First-principles data

alpha-BeCl2 (Ibam) by PBE0 -> a 6.047 angstrom, b 11.083 angstrom, cell length c 5.226 angstrom [experimental value: a = 5.285, b = 9.807, c = 5.227 Å (diffraction, on the paper's own axes)]
Ta3N5 (Cmcm) by r²SCAN -> heat of formation -1.27 eV atom⁻¹ [experimental value: formation enthalpy = -849.8 kJ/mol (powder, high-temperature oxide melt drop solution calorimetry)]
alpha-Mg2SiO4 by HSE06 -> calculated electronic band gap 6.69 eV [experimental value: band gap = 8.8 eV (forsterite, olivine, approximate)]
AlTa4C3 MAX phase by revTPSS -> heat of formation -0.59 eV atom⁻¹
Hg3Bi2S2Cl8 (C2/m) by PBEsol -> calculated minimum direct band gap 2.99 eV [experimental value: band gap = 3.26 eV (optical measurement)]
RbPSe6 (Pca2_1) by revTPSS -> heat of formation -0.37 eV atom⁻¹
AlNdO3 perovskite (R-3c) by HSE06+D3 (remark: of the electrons alone, at long wavelengths) -> refractive index 2.02, linear birefringence 0.0251
filled skutterudite Os4CeP12 by r2SCAN+rVV10 -> cohesion energy 5.50 eV atom⁻¹